DFT-r2SCAN predicts that Be<sub>2</sub>Ge<sub>2</sub>BiSb<sub>3</sub> (space group C2) has a D<sub>calc</sub> of 5.882 g/cm^3, a ⟨d<sub>NN</sub>⟩ of 2.507 angstrom, a lattice parameter a of 13.29 angstrom, a unit cell dimension b of 5.905 angstrom, a cell parameter along the c axis of 5.926 angstrom and a lattice angle β of the conventional cell of 116.4 °.
DFT-r2SCAN gives magnesium hexafluorostannate (space group C2/m) a static ε<sub>r</sub> of 4.6.
DFT-PBEsol predicts that Ta4Rh3Au (space group I4/mmm) has a mean atomic volume of 15.7 Å³ per atom.
PBEsol+DMFT gives Fe<sub>5</sub>NiGa<sub>2</sub> (space group I4/mmm) (-2% (100) biaxial strain) a calculated E<sub>gap</sub> of 0.00 eV.
DFT-PBEsol predicts that CuAu-ordered In<sub>0.5</sub>Ga<sub>0.5</sub>P (space group P-4m2) ((1,1) superlattice) has a κ<sub>lat</sub> ⊥ c at room temperature of 56.15 W/m·K and a c-axis phonon thermal conductivity κ<sub>ph</sub> at room temperature of 49.08 W/m·K.
DFT (LDA) gives lanthanum monoxide (space group I-43m) (remark: doubtful: it includes the strain energy of another functional's geometry) a formation energy per atom of -2.91 eV per atom.
SCAN+rVV10 gives Ti<sub>3</sub>AsN (space group P6<sub>3</sub>/mmc) a DOS within ~0.2 eV of E<sub>F</sub> of 1.033 states/eV per atom.
SCAN+rVV10 gives AgPdSn<sub>2</sub> (space group P4/mmm) (same cell size and shape as AgInSn<sub>2</sub>) a DOS within ~0.2 eV of E<sub>F</sub> of 0.445 states/eV per atom and an average Fermi velocity of 7.050 10⁵ m/s.
LC-ωPBE gives Cu<sub>2</sub>GaBS<sub>4</sub> (space group I-4) a calculated lowest direct bandgap of 7.795 eV, a Hill shear modulus of 54.83 GPa, an aggregate Young's modulus Y (VRH) of 141.3 GPa, an elastic tensor component C<sub>11</sub> of 157.5 GPa, an elastic tensor component C<sub>12</sub> of 81.10 GPa and an elastic tensor component C<sub>13</sub> of 89.90 GPa.
mBEEF predicts that B<sub>2</sub>NP (space group P-4m2) (-1.5% (110) biaxial strain) has a mean atomic volume of 8.3 Å³ per atom.
DFT-PBEsol gives MgSc<sub>2</sub>Ga (space group P4/mmm) a lowest ω<sub>opt</sub>(Γ) (< 0 if imaginary) of 126.0 1/cm, a phonon-limited in-plane resistivity ρ<sub>ab</sub> at room temperature of 36.24 μΩ cm, a phonon-limited resistivity along the c axis at room temperature of 27.04 μΩ cm, an electron-phonon coupling parameter of 0.278 and an electron mean free path λ (300 K) of 4.675 nm.
SCAN predicts that NiAs-type aluminium arsenide (-1% axial strain in the [0001] direction) has a mean atomic volume of 17.9 Å³ per atom. Experiment gives unstrained AlAs (F-43m) a volume of 22.67 Å³/atom (diffraction).
DFT-PBEsol gives Ga2AlNP2 (space group I-4m2) (-1.5% uniaxial strain along [001]) an energy difference ΔE with respect to the unstrained lattice of 1.218 meV atom⁻¹ and a uniaxial stress σ (positive in tension) of -1.478 GPa.
DSH predicts that SrGeTa<sub>2</sub>O<sub>8</sub> (space group C2/m) (same cell size and shape as SrGeV<sub>2</sub>O<sub>8</sub>) has a calculated lowest direct bandgap of 7.758 eV.
PET-OMat-S (machine-learned potential) predicts that Sn<sub>2</sub>AsS (space group R-3m) (ε = -3.6% along [11-20], all other strain components zero) has an energy difference ΔE with respect to the unstrained lattice of 10.09 meV atom⁻¹ and a uniaxial stress σ (positive in tension) of -3.817 GPa.
TPSS predicts that Ca<sub>6</sub>HfSe<sub>2</sub>S<sub>6</sub> (space group Fm-3m) has a calculated lowest direct bandgap of 2.367 eV.